{"formula": "CsIO₃ (caesium iodate)", "sg": "R3m", "xc": "r2SCAN0", "lattice constant a [Å]": 6.615, "lattice constant c [Å]": 8.028, "observed": "a = 6.605, c = 8.087 Å (296 K, diffraction)"}
{"formula": "Tl6SI4", "sg": "P4/mnc", "xc": "SCAN", "lattice constant a [Å]": 9.273, "lattice constant c [Å]": 9.716, "observed": "a = 9.176, c = 9.588 Å (293 K, diffraction)"}
{"formula": "L21 Rh₂MnSn", "xc": "HSE06+D3", "lattice constant a [Å]": 6.177, "observed": "a = 6.252 Å (diffraction)"}
{"formula": "ordoñezite (zinc antimonate)", "xc": "PBEsol", "lattice constant a [Å]": 4.696, "lattice constant c [Å]": 9.335, "observed": "a = 4.66, c = 9.24 Å (tetragonal)"}
{"formula": "half-Heusler yttrium platinum antimonide", "xc": "HSEsol", "lattice constant a [Å]": 6.509, "observed": "a = 6.516 Å (diffraction)"}
{"formula": "In₄Te₃ (tetraindium tritelluride)", "sg": "Pnnm", "xc": "PBE+D3", "lattice constant a [Å]": 12.773, "lattice constant b [Å]": 15.497, "lattice constant c [Å]": 4.478, "observed": "a = 12.756, b = 15.63, c = 4.441 Å (diffraction, on the paper's own axes)"}
{"formula": "L21 Co₂FeGe", "xc": "optB86b-vdW", "lattice constant a [Å]": 5.691, "observed": "a = 5.743 Å"}
{"formula": "hexagonal cerous oxide", "xc": "BLYP", "lattice constant a [Å]": 3.889, "lattice constant c [Å]": 6.213, "observed": "a = 3.88, c = 6.06 Å (D5_2 type, trigonal)"}
{"formula": "Au1 In2", "sg": "Fm3̄m", "xc": "AM05", "lattice constant a [Å]": 6.540, "observed": "a = 6.5 Å (C1 (fluorite or antifluorite type))"}
{"formula": "filled skutterudite PrRu₄P₁₂", "xc": "OFR2", "lattice constant a [Å]": 8.063, "observed": "a = 8.042 Å (filled skutterudite)"}
{"formula": "cubic titanium(IV) bromide", "xc": "PBE+D3", "lattice constant a [Å]": 11.135, "observed": "a = 11.3 Å (cubic, X-ray diffraction)"}
{"formula": "NiSO₄ (nickel sulphate)", "sg": "Cmcm", "xc": "MS2", "lattice constant a [Å]": 5.150, "lattice constant b [Å]": 7.851, "lattice constant c [Å]": 6.321, "observed": "a = 5.155, b = 7.842, c = 6.338 Å (diffraction, on the paper's own axes)"}